Simulation summary

crystal  symmetry  case  functional  result  measured
diamond cubic silicon  Fd$\bar{3}$m  -  WC  calculated E$_g$ 0.51 eV  band gap 1.12 eV (diamond cubic, 300 K, absorptance spectroscopy with Tauc analysis)
tetragonal NiAgCu$_2$  P4mm  -  PBEsol  density of states within about 0.2 eV of the Fermi energy 0.531 states/eV per atom; mean carrier speed at the Fermi energy 5.072 10⁵ m/s; modulus of rigidity (Hill average) 45.79 GPa; VRH Young's modulus 125.5 GPa; second-order elastic constant C$_{11}$ 222.8 GPa; second-order elastic constant C$_{12}$ 108.3 GPa  -
orthorhombic ordered Ga$_{0.5}$Al$_{0.5}$  Cmmm  (100) surface plane, 18.2 Å film  PBEsol  work function φ 4.21 eV  -
Ca (calcium)  -  (110) film, about 14 Å thick, with Ba for the outermost Ca  PBE+D3  calculated E$_g$ 0.00 eV  -